Calculated properties

[PBEsol] MoVC in P3m1, constrained to the TaVC lattice: DOS within ~0.2 eV of EF = 0.518 states/eV per atom, ⟨vF⟩ = 4.353 10⁵ m/s, arithmetic mean of the Voigt and Reuss shear moduli = 128.3 GPa, isotropic Young's modulus in the Voigt–Reuss–Hill (VRH) scheme = 312.1 GPa, elastic tensor component C11 = 420.4 GPa, elastic tensor component C12 = 72.59 GPa
[PBEsol] TaHfC2 in R-3m (remark: without LO-TO splitting): top zone-centre optical mode = 715 cm^-1
[PET-OMAD-S (machine-learned potential)] BeZnS2 in P3m1: ΔHf = -0.92 eV/atom
[PBEsol] CdZnS2 in R3m: arithmetic mean of the Voigt and Reuss shear moduli = 23.78 GPa, isotropic Young's modulus in the Voigt–Reuss–Hill (VRH) scheme = 63.91 GPa, elastic tensor component C11 = 102.8 GPa, elastic tensor component C12 = 49.00 GPa, elastic tensor component C13 = 46.95 GPa
[PBEsol] CsCl-type ScAg, +1% [001] uniaxial strain: resistivity–mean free path product in the basal plane = 10.50 10⁻¹⁶ Ω m², out-of-plane (c-axis) ρλ product = 9.859 10⁻¹⁶ Ω m², E_strain = 0.087 meV/atom, uniaxial stress σ (positive in tension) = 0.297 GPa
[PBEsol] rock-salt ScSb in Fm-3m, at 1.5 GPa: a = 5.766 Å, volumetric mass density = 5.777 g cm⁻³, mean NN distance = 2.883 Å, smallest first-neighbour distance of scandium = 2.883 Å, d_max from Sc to its first coordination shell = 2.883 Å, ΔV/V0 = -1.972 % [experimental value: ScSb (rock-salt, Fm-3m) at ambient pressure: a = 5.86 Å]
[LDA] AlWMoNi in F-43m: compression modulus = 240 GPa
[WC] ordered Mg0.5Zn0.5S0.5Se0.5 in P3m1, biaxially strained by -1% in the (0001) plane: V/N = 22.8 Å³/atom
[PBEsol] ordered TaAs0.5P0.5 in P-6m2: elastic tensor component C33 = 414.1 GPa, elastic tensor component C44 = 205.0 GPa, ħω_p (directional average) = 1.973 eV, intraband plasma frequency ωp (E ∥ ab) = 1.692 eV, ħω_p,c = 2.440 eV, bulk resistivity × MFP, directional mean = 56.04 10⁻¹⁶ Ω m²
[LDA] AgInTe2 in I-42d: V/N = 31.6 Å³/atom [experimental value: volume 33.02 Å³/atom (diffraction)]
[r2SCAN] RuAg in R-3m: resistivity–mean free path product in the basal plane = 4.664 10⁻¹⁶ Ω m², out-of-plane (c-axis) ρλ product = 6.504 10⁻¹⁶ Ω m²
[r2SCAN] RuIrAgMo in P3m1 (remark: without LO-TO splitting): top zone-centre optical mode = 258 cm^-1